First-principles data

Compound & Space group & System & Functional & Remark & Result & lab value \\
\hline
ordered Ta0.5Nb0.5Bi & Imm2, #44 & - & PET-MAD-S 1.6 (machine-learned potential) & - & lowest zone-center optical phonon frequency (negative if imaginary) 89.97 1/cm & - \\
orthorhombic MgSiN2 & Pna21 & +1% biaxial strain in the (010) plane & PBE+D3 & - & conduction-band effective mass 0.34 m_0 & - \\
ordered Hf0.5Ti0.5C & P4/mmm, #123 & - & DFT-PBEsol & - & DOS near E_F (about ±0.2 eV) 0.150 states/eV per atom; Hill shear modulus 186.5 GPa; modulus of elasticity (Hill average) 449.7 GPa; elastic tensor component C11 497.9 GPa; elastic tensor component C12 156.9 GPa; elastic tensor component C13 107.6 GPa & - \\
FeSe (iron selenide) & Cmme, #67 & +2.4% (001) biaxial strain, out-of-plane dimension fixed & rev-vdW-DF2 & - & DOS near E_F (about ±0.4 eV) 0.647 states/eV per atom; largest local magnetic moment (spin contribution) 1.575 μB; energy difference ΔE with respect to the unstrained lattice 6.981 meV atom⁻¹; average in-plane stress (tensile positive) 2.424 GPa & - \\
Cs2PNO6 & Pm, #6 & (100)-plane biaxial strain: -2% & DFT-PBEsol & - & energy difference ΔE with respect to the unstrained lattice 0.757 meV atom⁻¹; average in-plane stress (tensile positive) -0.228 GPa & - \\
TaTi2Si6 & C222 & on the lattice of TaTi2Al6 & DFT-r2SCAN & - & DOS near E_F (about ±0.2 eV) 0.335 states/eV per atom & - \\
MgFe2O4 (magnesium ferrite) & I41/amd, #141 & -2.4% uniaxial deformation along [100] & PBEsol+U & - & net magnetization 0.00 μB per atom & unstrained MgFe2O4 (spinel, Fd-3m): saturation moment per atom = 0.157 μB (0 K) \\
RuFe2Ni & P4/mmm, #123 & - & RPBE & - & net magnetization 1.73 μB per atom & - \\
Ruddlesden-Popper Sr2SnO4 & I4/mmm & +2% biaxial strain in the (001) plane & DFT-PBEsol & - & calculated lowest direct band-gap energy E_dir 3.013 eV & unstrained Sr2SnO4 (Cmce): optical gap = 4.6 eV (roughly, at an unstated temperature, by optical absorption) \\
niningerite (magnesium sulfide) & - & - & DFT (LDA) & - & mean atomic volume 17.3 Å³ per atom & volume = 17.61 Å³/atom (diffraction) \\
Mo2RhPt & Pmm2 & +0.8% biaxial strain in the (100) plane & DFT-PBEsol & doubtful & average Fermi velocity 4.123 10⁵ m/s & - \\
δ-tungsten mononitride & - & at the lattice parameters of WC & rSCAN & - & DOS near E_F (about ±0.2 eV) 0.495 states/eV per atom; average Fermi velocity 7.114 10⁵ m/s & - \\
SrCu2O3 & Cmmm, #65 & under 1.5 GPa & optB88-vdW & - & DOS near E_F (about ±0.2 eV) 0.314 states/eV per atom & - \\
GeSi13 & R3m & -2% uniaxial strain along [1-100] & DFT-PBE & - & unit-cell edge length a 3.827 Å; unit cell dimension c 66.69 Å; crystal density 2.546 g/cc; mean nearest-neighbour (NN) spacing 2.353 Å; distance from germanium to the closest atom in its first coordination shell 2.372 Å; maximum distance from Ge to its first-shell neighbors 2.421 Å & - \\
ordered AlP0.5Sb0.5 & R3m, #160 & under 2 GPa & HSE06@PBE & - & calculated lowest direct band-gap energy E_dir 1.149 eV & - \\
ordered Ti0.5Zr0.5SiO4 & I-4m2, #119 & - & DFT-PBE & - & formation enthalpy -2.94 eV per atom & - \\
Bi2O2Se (bismuth oxyselenide) & I4/mmm, #139 & -2.4% axial strain along [001] at fixed cross-section & DFT-PBEsol & - & lowest zone-center optical phonon frequency (negative if imaginary) 64.93 1/cm & - \\
RbAlH4 & I-4m2 & - & DFT-PBEsol & - & elastic tensor component C33 14.95 GPa; elastic tensor component C44 0.96 GPa & - \\
ZrSi3C2Ge2 & Amm2, #38 & - & DFT-PBE & - & DOS near E_F (about ±0.2 eV) 0.244 states/eV per atom & - \\
Mg2CdZn3O6 & Cm, #8 & +1% (001) biaxial strain, out-of-plane dimension fixed & MACE-MPA-0 (machine-learned potential) & - & energy difference ΔE with respect to the unstrained lattice 1.896 meV atom⁻¹; average in-plane stress (tensile positive) 2.276 GPa & - \\
ordered PtSSe0.5Te0.5 & C2/m, #12 & - & r2SCAN+D3(BJ) & - & distance from tellurium to the closest atom in its first coordination shell 2.623 Å; maximum distance from Te to its first-shell neighbors 2.681 Å & - \\
scheelite strontium tungstate & - & - & DFT-r2SCAN & - & lowest zone-center optical phonon frequency (negative if imaginary) 75.02 1/cm & - \\
ordered SnGe1.5Si0.5N4 & Pm, #6 & (001)-plane biaxial strain: -1% & DFT-PBE & - & unit-cell edge length a 8.132 Å; b-axis lattice constant 3.158 Å; unit cell dimension c 8.284 Å; crystal density 5.260 g/cc; mean nearest-neighbour (NN) spacing 1.848 Å; distance from tin to the closest atom in its first coordination shell 1.986 Å & - \\
ordered Sb2Se1.5Te1.5 & - & 2D form, +1.5% equibiaxial in-plane strain & DFT-r2SCAN & - & energy difference ΔE with respect to the unstrained lattice 2.922 meV atom⁻¹; mean in-plane 2D stress (positive = tensile) 1.011 N/m & - \\
ordered ZnS0.5Se0.5 & P-4m2, #115 & (001)-plane biaxial strain: -2.4% & DFT-PBE & - & calculated electronic band gap 1.66 eV & - \\
Hf2Ti2VN5 & I4/mmm, #139 & - & DFT-PBEsol & - & unit-cell edge length a 3.062 Å; unit cell dimension c 21.54 Å; crystal density 9.435 g/cc; mean nearest-neighbour (NN) spacing 2.074 Å; distance from hafnium to the closest atom in its first coordination shell 2.152 Å; maximum distance from Hf to its first-shell neighbors 2.317 Å & - \\
MnP-type nickel monosilicide & - & under 10 GPa & PBE+rVV10L & - & DOS near E_F (about ±0.2 eV) 0.234 states/eV per atom & - \\
Be2Ge & Fm-3m, #225 & - & LDA (VWN) & - & DOS near E_F (about ±0.2 eV) 0.074 states/eV per atom & - \\
Y2PCl3 & P4/mmm & -3% biaxial strain in the (100) plane & DFT-PBEsol & - & unit cell dimension c 5.066 Å; crystal density 3.547 g/cc; mean nearest-neighbour (NN) spacing 2.572 Å; distance from chlorine to the closest atom in its first coordination shell 2.533 Å; maximum distance from Cl to its first-shell neighbors 2.747 Å; lattice strain Δd/d_0 of the (100) planes 0.547 % & - \\
TiVO4 & I-4m2 & +3.6% biaxial strain in the (001) plane & DFT-HSE06 & - & net magnetization 0.17 μB per atom & - \\
InGaMgO4 & R3m & - & DFT-PBE & - & formation enthalpy -2.01 eV per atom & - \\
ordered In1.5Ga0.5NAs & P3m1, #156 & - & DFT-PBEsol & - & crystal density 6.141 g/cc; mean nearest-neighbour (NN) spacing 2.264 Å; unit-cell edge length a 3.816 Å; unit cell dimension c 12.69 Å; mean distance between the nitrogen site and the 4 closest atoms 2.243 Å & - \\